Simulation summary

Crystal  Space group  System  experiment  Method  Remark  Result
BaFeO6I  P312  -  -  TASK  not the ground state  computed band gap 1.88 eV
CoNb3S6  P6322  Sb substituting for Nb (site 1 of 2), 1 in 12  -  DFT (PBEsol)  -  mean density of states in a window of roughly ±0.4 eV centred on E_F 0.520 states/eV per atom
Ta5As2P3  P-6m2  Sb-on-P substitution (site 2 of 2), 1 in 9  -  r2SCAN+SOC  doubtful: it includes the strain energy of another functional's geometry  substitution energy E_sub 2.86 eV
intermetallic MnFe3Ni3  R3m  -  -  DFT (PBEsol)  doubtful  a-axis lattice constant 2.441 angstrom; unit-cell parameter c 42.28 angstrom
InAl2Sb3 (indium aluminum antimonide)  C2  -  -  SevenNet-l3i5 (machine-learned potential)  -  volume per atom 32.2 Å³/atom
intermetallic Nb6MoRu  Pm-3  Ti-on-Nb substitution, 1 in 24  -  r2SCAN meta-GGA  -  a-axis lattice constant 5.169 angstrom; average of the 14 shortest interatomic distances from the doping site 2.995 angstrom; relative change in volume per atom -0.313 %
La4YSe5  I4/mmm  P substituting for Se (next to 6 La), 1 in 25  -  HSE06 hybrid DFT  -  substitution energy E_sub 0.35 eV
InAl4PSb4  I-4  (100)-oriented surface, 9.6 Å film  -  WC  -  electron affinity χ 4.26 eV
Ti3Ta3Si4 (titanium tantalum silicide)  C2  neutral Ti antisite on the Ta site (6-fold site), 30-atom cell  -  r2SCAN+rVV10  -  mean density of states in a window of roughly ±0.4 eV centred on E_F 0.368 states/eV per atom
Sr3NBi  P6_3/mmc  O-on-N substitution, 1 in 6  -  optPBE-vdW  doubtful: it includes the strain energy of another functional's geometry  substitution energy E_sub -3.49 eV
In5Sn  R32  neutral Sn vacancy, 24-atom cell, Sn-rich  -  DFT (PBEsol)  -  formation energy 0.41 eV
HfTiNb2Ge2  Fmm2  -  -  MACE-MPA-0 (machine-learned potential)  -  volume per atom 17.8 Å³/atom
chalcopyrite CuAlS2  I-42d  Sb substituting for Al, 1 in 8  undoped CuAlS2 (I-42d): band gap 3.49 eV (300 K, optical)  HSE06 hybrid DFT  -  computed largest eigenvalue gap in the neighborhood of the Fermi level 1.875 eV; computed gap between the highest occupied and lowest unoccupied levels 1.875 eV
intermetallic Ti5Ru4Ga  P4/mmm  (110)-oriented surface, 6.5 Å film  -  DFT (PBEsol)  -  vacuum work function 4.64 eV
intermetallic Ta2NiAl3  R-3m  -  -  DFT (PBEsol)  -  mean density of states in a window of roughly ±0.4 eV centred on E_F 0.563 states/eV per atom
Tl2PbHfSe4 (thallium lead hafnium selenide)  C2/c  neutral interstitial Hf, 32-atom cell, from the pure elements  -  r2SCAN+SOC  doubtful: it includes the strain energy of another functional's geometry  formation energy 1.84 eV